{"compound": "NaK2Cs3P3H3", "space_group": "R3", "method": "PBEsol", "remark": "doubtful", "hole mass (harmonic mean over directions) [m_e]": 1.388}
{"compound": "La2Te3MoO12", "space_group": "Pnma", "system": "Sb substituting for Te (6-fold site), 1 in 12", "method": "HSE06", "remark": "doubtful: differences from other cells or methods may come from unequal k-meshes, smearings or other settings", "largest spin moment on one atom [μB]": 0.164}
{"compound": "BaNiCu2", "space_group": "R3m", "system": "(11-20) surface, 6.3 Å film", "method": "MS0", "remark": "doubtful: it includes the strain energy of another functional's geometry", "surface energy [J/m²]": 0.93}
{"compound": "A15 V3Au", "space_group": "Pm-3n", "system": "Sc substituting for V, 1 in 24", "method": "r²SCAN+SOC", "density of states within about 0.4 eV of the Fermi level [states/eV per atom]": 1.272}
{"compound": "MgPb3S3Se", "space_group": "Cm", "system": "(010) surface, 6.1 Å film", "method": "HSE06", "calculated band gap [eV]": 1.17}
{"compound": "Co3VZr2", "space_group": "R-3m", "method": "PBEsol", "density of states within about 0.4 eV of the Fermi level [states/eV per atom]": 1.039}
{"compound": "Al4CuCo2", "space_group": "I4/mmm", "method": "r2SCAN", "lattice constant a [Å]": 2.764, "lattice constant c [Å]": 24.28, "density [g/cm³]": 5.181, "mean distance to the nearest neighbour [Å]": 2.510, "shortest distance between two atoms [Å]": 2.398}
{"compound": "triclinic TaBiO4", "system": "Ce_Ta (site 1 of 2), 1 in 4", "method": "DD-PBE0", "remark": "doubtful: the run may have ended in a false, metastable or unconverged electronic or spin state", "calculated widest gap near the Fermi level [eV]": 2.226, "calculated gap between filled and empty levels [eV]": 0.000, "net spin moment of the cell [μB]": 0.500, "largest spin moment on one atom [μB]": 0.124, "measured": "undoped TaBiO4 (P-1): band gap = 2.77 eV (powder, UV-visible diffuse reflectance)"}